- PbSnI6 (space group #146): r2SCAN+D3(BJ) theoretical minimum vertical band gap 1.041 eV
- Ga4P2AsSb (space group R3m): HSEsol theoretical minimum vertical band gap 0.424 eV
- CdHgZnSe3 (space group P3m1), (11-20) surface, 4.3 Å film: HSE06 theoretical minimum vertical band gap 2.549 eV
- Sc2AlN3 (space group #139), (110) face, 4.4 Å thick: GLLB-SC theoretical minimum vertical band gap 2.784 eV
- Li2Ag2Cl3Br (space group #160), (11-20) face, 9.5 Å thick: PBEsol theoretical minimum vertical band gap 2.303 eV
- ordered InP0.8As0.2 (space group #160): PBE0+D3(BJ)-ATM theoretical minimum vertical band gap 1.439 eV
- Ga4TeSe2S (space group #10), freestanding sheet, 1-layer: PBE0@PBE theoretical minimum vertical band gap 2.918 eV
- HInO2 (space group #31), (100) face, 9.9 Å thick: HSE06@PBE theoretical minimum vertical band gap 3.407 eV; vs lab value: HInO2 (Pmn21): optical gap 3.7 eV (at an unstated temperature, by diffuse reflectance, on a powder)
- ThSiO4, slab model of the (110) surface, thickness of about 13 Å, with substitution of the outermost O by S: HSE06 theoretical minimum vertical band gap 3.282 eV
- BaHfSbBi (space group #160), (11-20) face, 4.4 Å thick: PBE theoretical minimum vertical band gap 0.801 eV
- Sc2BiO4Br, slab model of the (101) surface, slab thickness of about 7 Å, surface indexed in the ordered cell: HSEsol theoretical minimum vertical band gap 4.204 eV
- LaYO3 (space group #156): HSE06@PBE theoretical minimum vertical band gap 6.373 eV
- ordered Ba0.5Sr0.5F2 (space group #129), (100) face, 4.2 Å thick: HSE06@PBE theoretical minimum vertical band gap 7.714 eV
- ordered Ge0.25Si0.75 (space group #44), (010) face, 19.2 Å slab, dangling bonds saturated with H: r²SCAN theoretical minimum vertical band gap 0.751 eV
- Si5C3Ge2 (space group #5): HSE06 theoretical minimum vertical band gap 1.195 eV
- BN (space group #42), freestanding sheet, 3 ML: non-SCC DFTB+LJ (tight binding) theoretical minimum vertical band gap 3.802 eV; vs lab value: BN (hexagonal layered, P63/mmc): smallest direct gap 6.36 eV (film, 300 K, photocurrent excitation spectroscopy)